| crystal | symmetry | system | functional | remark | result | experiment |
|---|---|---|---|---|---|---|
| tetragonal WLuBa₂O₆ | P4/mmm, tetragonal | +2% uniaxial strain along [100] | r²SCAN | - | lattice parameter c 8.247 Å; density ρ 8.166 g/cm3; average distance from each atom to its closest neighbor 2.196 Å; minimum first-shell coordination distance d_min of Ba 2.888 Å; d_max from Ba to its first coordination shell 3.028 Å; average transverse strain -0.433 % | - |
| tetragonal Ti₄O₅ | I4/m, tetragonal | -1% biaxial strain in the (100) plane | r²SCAN | - | lattice parameter c 4.102 Å; density ρ 5.011 g/cm3; average distance from each atom to its closest neighbor 2.032 Å; minimum first-shell coordination distance d_min of O 1.994 Å; d_max from O to its first coordination shell 2.142 Å; strain perpendicular to the (100) plane 1.830 % | unstrained Ti4O5 (tetragonal, I4/m): a = 6.632, c = 4.156 Å (phase stable below 720 C, X-ray diffraction) |
| rhombohedral ordered Hg₀.₄Cd₀.₆Te | R3m, rhombohedral | -1% biaxial strain in the (11-20) plane | HSE | - | lattice parameter c 56.23 Å; density ρ 6.542 g/cm3; average distance from each atom to its closest neighbor 2.827 Å; minimum first-shell coordination distance d_min of Cd 2.825 Å; d_max from Cd to its first coordination shell 2.834 Å; strain perpendicular to the (11-20) plane 0.858 % | - |
| n-decane (C₁₀H₂₂) | - | - | rVV10 | - | lattice parameter c 13.37 Å; density ρ 1.017 g/cm3; average distance from each atom to its closest neighbor 1.102 Å | a = 4.174, b = 4.724, c = 13.507 Å (150 K, on the paper's own axes) |
| trigonal W₂Ge | P-31m, trigonal | - | r²SCAN | doubtful | lattice parameter c 5.913 Å | - |
| Ag3TaSSe3 | R3m | +1% biaxial strain in the (11-20) plane | HSE | - | lattice parameter c 11.20 Å; density ρ 5.188 g/cm3; average distance from each atom to its closest neighbor 2.455 Å; minimum first-shell coordination distance d_min of Se 2.452 Å; d_max from Se to its first coordination shell 2.679 Å; strain perpendicular to the (11-20) plane -0.902 % | - |
| GaSF | Amm2 | - | HSE06+D3 | doubtful: two programs disagree under rev-vdW-DF2 | lattice parameter c 5.782 Å | - |
| MoTlOF2 | P4/mmm | Pmmm order | GGA-PBEsol | - | lattice parameter c 4.304 Å; density ρ 8.270 g/cm3; average distance from each atom to its closest neighbor 2.206 Å | - |
| tetragonal SnInMgSb | P4mm, tetragonal | - | r²SCAN | doubtful: the cell may not be fully relaxed | lattice parameter c 9.117 Å | - |
| rhombohedral ordered Mg₀.₅Cd₀.₅Se₀.₅Te₀.₅ | R3m, rhombohedral | -2% biaxial strain in the (10-10) plane | HSE | - | lattice parameter c 21.32 Å; density ρ 4.725 g/cm3; average distance from each atom to its closest neighbor 2.666 Å; minimum first-shell coordination distance d_min of Cd 2.645 Å; d_max from Cd to its first coordination shell 2.773 Å; strain perpendicular to the (10-10) plane 1.936 % | - |
| rhombohedral CoOsZr₂ | R-3m, rhombohedral | -3% biaxial strain in the (110) plane | GGA-PBEsol | not the ground state | lattice parameter c 11.22 Å; density ρ 11.20 g/cm3; average distance from each atom to its closest neighbor 2.692 Å; minimum first-shell coordination distance d_min of Os 2.700 Å; d_max from Os to its first coordination shell 2.803 Å; strain perpendicular to the (110) plane 3.146 % | - |
| MgY2Ni9 | R3m | +0.75% biaxial strain in the (10-10) plane | GGA-PBEsol | - | lattice parameter c 23.85 Å; density ρ 7.511 g/cm3; average distance from each atom to its closest neighbor 2.502 Å; minimum first-shell coordination distance d_min of Ni 2.398 Å; d_max from Ni to its first coordination shell 2.466 Å; strain perpendicular to the (10-10) plane -0.665 % | - |